DFT results

Q: What does PBE+U give for NaAg2MnF6 (P21/c)?
A: The maximum site-projected spin moment is 3.850 Bohr magnetons.

Q: What does DFT-PBE give for MgHgSe<sub>2</sub> (R3m, no. 160)?
A: The lattice parameter a is 4.352 Å, the c-axis lattice parameter is 21.06 Å, the theoretical density is 5.521 g/cc, the mean nearest-neighbour distance is 2.631 Å, the minimum distance from Se to its nearest neighbors is 2.608 Å and the first-shell Se bond distance (max.) is 2.708 Å.

Task: estimate the LAK result for HfTaW<sub>2</sub>Mo<sub>2</sub> (Imm2, no. 44) (remark: doubtful: it includes the strain energy of another functional's geometry).
Answer: ΔE<sub>f</sub> 0.0 eV per atom

Q: What does DFT-PBE give for Au<sub>2</sub>Ga<sub>2</sub>SeTe<sub>3</sub> (Pmm2, no. 25) (under an applied pressure of 4.5 GPa) (remark: doubtful)?
A: The D(E) averaged from about 0.2 eV below to about 0.2 eV above E<sub>F</sub> is 0.383 states/eV per atom.

Task: estimate the DFT (r2SCAN) result for TiPtNi2Si4 (Pm).
Answer: D(E) averaged from about 0.2 eV below to about 0.2 eV above E<sub>F</sub> 0.416 states/eV per atom

Q: What does DFT (r2SCAN) give for WMoS<sub>2</sub>Se<sub>2</sub> (P-6m2, no. 187)?
A: The electron band mass is 0.50 m_e.

Task: estimate the DFT (r2SCAN) result for L12 Pt<sub>3</sub>In (Pm-3m, no. 221).
Answer: ΔE<sub>f</sub> -0.4 eV per atom

Task: estimate the DFT-PBE result for Hf<sub>3</sub>TaC<sub>4</sub> (R-3m, no. 166).
Answer: ΔE<sub>f</sub> -0.9 eV per atom

Q: What does DFT (r2SCAN) give for Cs<sub>4</sub>As<sub>3</sub>Cl<sub>3</sub> (Cm, no. 8) ((001) in-plane biaxial strain of -1%)?
A: The volume per atom is 42 Å³ per atom.

Task: estimate the hybrid DFT (HSE06) result for Ga<sub>6</sub>P<sub>2</sub>As<sub>3</sub>Sb (Cm, no. 8).
Answer: theoretical E<sub>gap</sub> 1.2 eV

Task: estimate the MACE-MPA-0 (machine-learned potential) result for BaCaHf<sub>2</sub>O<sub>6</sub> (P4mm, no. 99).
Answer: volume per atom 15 Å³ per atom

Q: What does PET-OMat-S (machine-learned potential) give for spinel CuRh2S4 (Fd-3m)?
A: The ΔE<sub>f</sub> is -0.5 eV per atom.

Q: What does DFT (LDA) give for a sheet of ZrAsBr (+2% biaxial strain in its plane)?
A: The theoretical smallest direct gap is 1.890 eV.

Q: What does DFT-PBEsol give for CdMg4O5 (I-4m2) (-2.4% biaxial strain in the (001) plane)?
A: The frequency of the lowest Γ-point optical mode (negative values denote imaginary frequencies) is 71.10 cm-1, the mean clamped-ion dielectric constant is 3.557 and the static refractive index n(0) averaged over directions is 1.886.

Task: estimate the DFT (LDA) result for Ag2PNS4 (Cm).
Answer: D(E) averaged from about 0.2 eV below to about 0.2 eV above E<sub>F</sub> 0.433 states/eV per atom

Q: What does HSE06+D3(BJ) give for AlIn<sub>3</sub>PAs<sub>3</sub> (Pm, no. 6) (under an applied pressure of 6 GPa)?
A: The theoretical E<sub>gap</sub> is 1.5 eV.

Q: What does DFT-PBE give for ScOCl (P4/nmm, no. 129) (remark: without LO-TO splitting)?
A: The highest phonon wavenumber at q = 0 (without LO–TO splitting) is 601 cm-1.

Q: What does SevenNet-0 (machine-learned potential) give for Mg<sub>4</sub>SnSiO<sub>8</sub> (F-43m, no. 216) ((001) in-plane biaxial strain of -0.8%)?
A: The volume per atom is 11 Å³ per atom.

Q: What does MACE-MPA-0 (machine-learned potential) give for Rb5Cl4I (P4/mmm) (at 1 GPa)?
A: The frequency of the lowest Γ-point optical mode (negative values denote imaginary frequencies) is -58.60 cm-1.

Task: estimate the WC result for Bi<sub>2</sub>O<sub>2</sub>Se (I4/mmm, no. 139).
Answer: volume per atom 19 Å³ per atom
In the lab, it shows a volume of 18.49 Å³/atom (diffraction).

Q: What does CHGNet 0.3.0 (machine-learned potential) give for SrCaVO<sub>4</sub> (I4mm, no. 107) (remark: without LO-TO splitting)?
A: The highest phonon wavenumber at q = 0 (without LO–TO splitting) is 524 cm-1.

Q: What does DFT-PBE give for Ta<sub>3</sub>NbO<sub>10</sub> (Amm2, no. 38)?
A: The volume per atom is 18 Å³ per atom.

Task: estimate the GFN1-xTB (tight binding) result for GeSi<sub>2</sub> (P-3m1, no. 164) (uniaxial strain ε = -1.2% along [1-100]) (remark: doubtful).
Answer: electron band mass 0.31 m_e

Q: What does DFT (r2SCAN) give for CrNbN<sub>2</sub> (R-3m, no. 166) (under an applied pressure of 10 GPa) (remark: doubtful: it relaxed to a cell whose proportions differ from the given one's by over 8%)?
A: The volume per atom is 10 Å³ per atom.

Task: estimate the DFT-PBE result for HfZr<sub>3</sub>S<sub>8</sub> (P-4m2, no. 115).
Answer: lattice parameter a 4.408 Å, c-axis lattice parameter 12.82 Å, theoretical density 4.723 g/cc and mean nearest-neighbour distance 2.550 Å

Q: What does DFT-PBEsol give for Mn2NiO3 (P-3m1)?
A: The volume per atom is 10 Å³ per atom.

Q: What does rev-vdW-DF2 give for WZrTe4 (P-6m2) (on the lattice of WMoTe4)?
A: The D(E) averaged from about 0.2 eV below to about 0.2 eV above E<sub>F</sub> is 0.497 states/eV per atom.

Q: What does MACE-MPA-0 (machine-learned potential) give for Y<sub>2</sub>TaNbO<sub>8</sub> (Immm, no. 71)?
A: The K<sub>0</sub> is 166 GPa.

Q: What does DFT-PBEsol give for LaIr<sub>3</sub> (R-3m, no. 166) ((0001) in-plane biaxial strain of -0.8%)?
A: The lattice parameter a is 5.303 Å, the c-axis lattice parameter is 26.53 Å, the theoretical density is 16.55 g/cc, the mean nearest-neighbour distance is 2.734 Å, the minimum distance from Ir to its nearest neighbors is 2.603 Å and the first-shell Ir bond distance (max.) is 2.749 Å.
In experiments on unstrained LaIr3 (rhombohedral PuNi3 type, R-3m), a = 5.32, c = 26.34 Å (hexagonal setting, diffraction).

Q: What does DFT-PBE give for AgAu<sub>2</sub> (Cmcm, no. 63)?
A: The D(E) averaged from about 0.2 eV below to about 0.2 eV above E<sub>F</sub> is 0.292 states/eV per atom.

Q: What does PBE+D3(BJ) give for SnZnO<sub>2</sub> (P2<sub>1</sub>/m, no. 11)?
A: The hole eff. mass (directional harmonic avg.) is 1.351 m_e.

Task: estimate the PET-OMat-S (machine-learned potential) result for Pd<sub>5</sub>TlAs (P4/mmm, no. 123).
Answer: volume per atom 17 Å³ per atom